{"compound": "nickel metaphosphate", "space_group": "#162", "method": "WC", "remark": "not the ground state", "highest spin moment of any atom [Bohr magnetons]": 1.629}
{"compound": "half-Heusler BiGdNi", "method": "PBE", "highest spin moment of any atom [Bohr magnetons]": 6.966}
{"compound": "Bi2MnTe4", "space_group": "#166", "system": "+4.5% [11-20] uniaxial strain, lateral dimensions fixed", "measured": "unstrained Bi2MnTe4 (R-3m): ordered moment = 4.04 μB (for Mn, 10 K, neutron powder diffraction)", "method": "LDA", "remark": "not the ground state", "highest spin moment of any atom [Bohr magnetons]": 4.629}
{"compound": "O6Pb2RuTi", "space_group": "#25", "system": "+0.8% isotropic strain within the (001) plane", "method": "vdW-DF-cx", "highest spin moment of any atom [Bohr magnetons]": 0.358}
{"compound": "Li7Mn4CoO12", "space_group": "C2", "system": "+2% biaxial strain in the (001) plane, other dimensions held", "method": "PBE0", "remark": "not the ground state", "highest spin moment of any atom [Bohr magnetons]": 3.721}
{"compound": "layered lithium chromium oxide", "measured": "ordered moment = 2.68 μB (for Cr, give or take 0.13)", "method": "r2SCAN", "remark": "not the ground state", "highest spin moment of any atom [Bohr magnetons]": 2.871}
{"compound": "LuCoF6", "space_group": "P42/mcm", "method": "PBE+U", "highest spin moment of any atom [Bohr magnetons]": 3.290}
{"compound": "tolbachite (copper(II) chloride)", "measured": "ordered moment = 0.5 μB (monoclinic layered, for Cu, 2 K, neutron powder diffraction)", "method": "rev-vdW-DF2", "highest spin moment of any atom [Bohr magnetons]": 0.450}
{"compound": "F6KNiRb2", "space_group": "#2", "method": "PBE+U", "highest spin moment of any atom [Bohr magnetons]": 2.330}
{"compound": "vanadium(III) oxychloride", "space_group": "#59", "system": "+0.75% isotropic strain within the (001) plane", "measured": "unstrained VOCl (orthorhombic, Pmmn): ordered moment = 1.48 μB (for V, 4 K)", "method": "r2SCAN+D3(BJ)", "highest spin moment of any atom [Bohr magnetons]": 1.530, "E_strain [meV/atom]": 1.145, "average of the two in-plane principal stresses (tension taken as positive) [GPa]": 1.478}
{"compound": "Na3GdBr6", "space_group": "R3", "system": "+1.5% uniaxial strain along [0001], other dimensions held", "method": "HSEsol", "highest spin moment of any atom [Bohr magnetons]": 6.870}
{"compound": "CrFeO3", "space_group": "#148", "method": "PBE", "highest spin moment of any atom [Bohr magnetons]": 3.760}
{"compound": "FeMn6O12Sb", "space_group": "#8", "method": "r2SCAN", "highest spin moment of any atom [Bohr magnetons]": 4.110}
{"compound": "NiCO3", "space_group": "R-3c", "measured": "ordered moment = 1.9 μB (for Ni, at 4.5 K, by neutron diffraction, on a powder)", "method": "r2SCAN", "highest spin moment of any atom [Bohr magnetons]": 1.681}
{"compound": "FePb2Pd3Sb2", "space_group": "#36", "method": "PBE", "highest spin moment of any atom [Bohr magnetons]": 2.660}
{"compound": "manganese(II) bromide", "system": "2D sheet, biaxially strained in plane by +0.5%", "method": "PBE", "highest spin moment of any atom [Bohr magnetons]": 4.442, "E_strain [meV/atom]": 0.277, "mean in-plane stress (σxx + σyy)/2 (negative in compression) [N/m]": 0.201}